Calculated properties

| Compound | Symmetry | System | Theory | Remark | Result | experiment |
|---|---|---|---|---|---|---|
| lanthanum platinum silicide La2PtSi6 | Amm2, No. 38 | -0.8% biaxial strain in the (001) plane | GGA-PBEsol | - | mean atomic volume 20 Å^3/atom | - |
| indium gallium aluminum arsenide InGaAlAs3 | Pmm2, No. 25 | - | PET-OMat-S (machine-learned potential) | - | minimum optical phonon frequency ω_min at the Γ point (imaginary modes negative) 41.40 1/cm | - |
| ordered Zr0.5Ti0.5O2 | P-42_1m, No. 113 | - | GGA-PBE | - | theoretical density 4.736 g cm⁻³; mean distance to the closest neighbouring atom 1.987 Å; unit cell dimension a 4.775 Å; unit-cell edge length c 6.247 Å; average distance from the Zr site to its 6 nearest neighbors 2.104 Å | Zr0.5Ti0.5O2 (orthorhombic, Pbcn): density 5.06 g/cm³ |
| vanadium chromium aluminum oxide VCr2AlO6 | R3, No. 146 | -2% biaxial strain in the (0001) plane | GGA-PBE | not the ground state | strain along the (0001) plane normal 1.812 % | - |
| sodium palladium iodide Na2PdI6 | I4/mmm, No. 139 | - | r2SCAN meta-GGA | doubtful: the gap is so narrow that the bands may be inverted | mh* (harmonic average over directions) 0.908 m₀ | - |
| scandium aluminum oxide ScAl3O6 | P-3m1, No. 164 | at 12 GPa | DFT-LDA | - | effective mass of electrons 1.82 m₀ | - |
| magnesium beryllium nitride MgBe2N2 | P-3m1, No. 164 | - | GGA-PBEsol | - | theoretical density 3.081 g cm⁻³; mean distance to the closest neighbouring atom 1.851 Å; unit cell dimension a 2.939 Å; unit-cell edge length c 5.067 Å; average distance from the N site to its 4 nearest neighbors 1.767 Å | a = 2.955, c = 5.088 Å (diffraction) |
| In6PAs3Sb2 | P3m1, No. 156 | -1.2% biaxial strain in the (0001) plane | GGA-PBE | - | strain along the (0001) plane normal 0.679 % | - |
| gallium aluminum arsenide Ga5AlAs6 | P3m1, No. 156 | +0.8% uniaxial strain along [1-100] | PBE+D3(BJ) | - | calculated VBM–CBM gap 0.2 eV | - |
| SnOHCl | Pmm2, No. 25 | on the lattice of TiOHCl | BLYP | - | calculated VBM–CBM gap 0.0 eV | - |
| barium magnesium titanium oxide BaMgTi2O6 | R3m, No. 160 | - | r2SCAN meta-GGA | - | minimum optical phonon frequency ω_min at the Γ point (imaginary modes negative) -169.6 1/cm | - |
| chromium molybdenum oxide Cr3MoO12 | I4mm, No. 107 | - | PET-OMat-S (machine-learned potential) | without LO-TO splitting | top zone-centre optical mode 1021 1/cm | - |
| cobalt platinum nickel silicide CoPtNi2Si4 | Pm, No. 6 | - | rSCAN | doubtful: it includes the strain energy of another functional's geometry | ΔHf -0.5 eV atom⁻¹ | - |
| ordered Ba0.5Sr0.5F2 | P4/nmm, No. 129 | - | PBE0 | - | calculated direct band gap 9.680 eV | - |
| Ta3Mo3Co7 intermetallic | R3m, No. 160 | - | DFT-LDA | - | density of states within about 0.4 eV of the Fermi energy 1.091 states/eV per atom | - |
| strontium ruthenium niobium oxide Sr2RuNbO6 | P4/mmm, No. 123 | at 4.5 GPa | vdW-DF-C09 | doubtful | density of states within about 0.2 eV of the Fermi energy 0.282 states/eV per atom; electron spin polarization in an energy window around EF -1.32 %; maximum atom-resolved spin moment 0.520 Bohr magnetons | - |
| Cu2ZnSiO4 | P-3m1, No. 164 | - | GGA-PBE | - | density of states within about 0.2 eV of the Fermi energy 0.328 states/eV per atom; electron spin polarization in an energy window around EF -26.01 %; maximum atom-resolved spin moment 0.109 Bohr magnetons | - |
| PdGeO2 | R-3m | +1.2% biaxial strain in the (0001) plane | MACE-MPA-0 (machine-learned potential) | - | mean atomic volume 13 Å^3/atom | - |
| cesium strontium bromide | Pnma, No. 62 | +1% biaxial strain in the (001) plane | GGA-PBE | - | strain-induced change in total energy 0.502 meV per atom; average in-plane stress (tensile positive) 0.221 GPa | - |
| zirconium tantalum niobium nitride ZrTaNb2N4 | P3m1, No. 156 | - | LAK | doubtful: it includes the strain energy of another functional's geometry | ΔHf -1.3 eV atom⁻¹ | - |
| aluminum tin oxide Al2SnO5 | P-1, No. 2 | +0.8% biaxial strain in the (001) plane | GGA-PBE | - | unit cell dimension a 5.877 Å; b 7.627 Å; unit-cell edge length c 8.436 Å; theoretical density 4.726 g cm⁻³; mean distance to the closest neighbouring atom 1.904 Å; distance from oxygen to the closest atom in its first coordination shell 1.866 Å | - |
| barium lead tin oxide Ba2PbSn3O9 | P4/mmm, No. 123 | at 10 GPa | mBJ | - | calculated direct band gap 3.929 eV | - |
| ZrNbCSi | R3m, No. 160 | - | SevenNet-l3i5 (machine-learned potential) | without LO-TO splitting | top zone-centre optical mode 545 1/cm | - |
| α-beryllium dichloride | Ibam, No. 72 | +2% biaxial strain in the (100) plane | GLLB-SC | - | effective mass of electrons 0.70 m₀ | - |
| ordered Sn0.5Si0.5S2 | I-4, No. 82 | - | PET-OMat-S (machine-learned potential) | - | ΔHf -0.5 eV atom⁻¹ | - |
| Co4GePt | P-6m2, No. 187 | - | optB86b-vdW | - | net magnetic moment μ 0.9 μB per atom | - |
| yttrium scandium gallium nitride YSc3GaN5 | Cm, No. 8 | - | DFT-LDA | - | effective mass of electrons 0.27 m₀ | - |
| scandium manganese antimonide ScMn2Sb2 | P-3m1, No. 164 | +1.2% biaxial strain in the (0001) plane | PW91 | - | density of states within about 0.2 eV of the Fermi energy 0.814 states/eV per atom; maximum atom-resolved spin moment 3.270 Bohr magnetons | - |
| NdFe3Co4O12 | P1 | - | PBE+U | - | unit cell dimension a 6.437 Å; b 6.497 Å; unit-cell edge length c 6.544 Å | - |
| GdAu4B | P6/mmm | - | PBE+U | - | mean atomic volume 19 Å^3/atom | - |
| Co3Ni2Si10 | Immm | -3% biaxial strain in the (100) plane | GGA-PBEsol | doubtful: the k-mesh, or the interpolation on it, may be too coarse | density of states within about 0.4 eV of the Fermi energy 0.215 states/eV per atom | - |
| TiCu | P-6m2 | at 3 GPa | r2SCAN meta-GGA | - | mean atomic volume 14 Å^3/atom | TiCu (P4/mmm) at ambient pressure: volume 14.08 Å³/atom (diffraction) |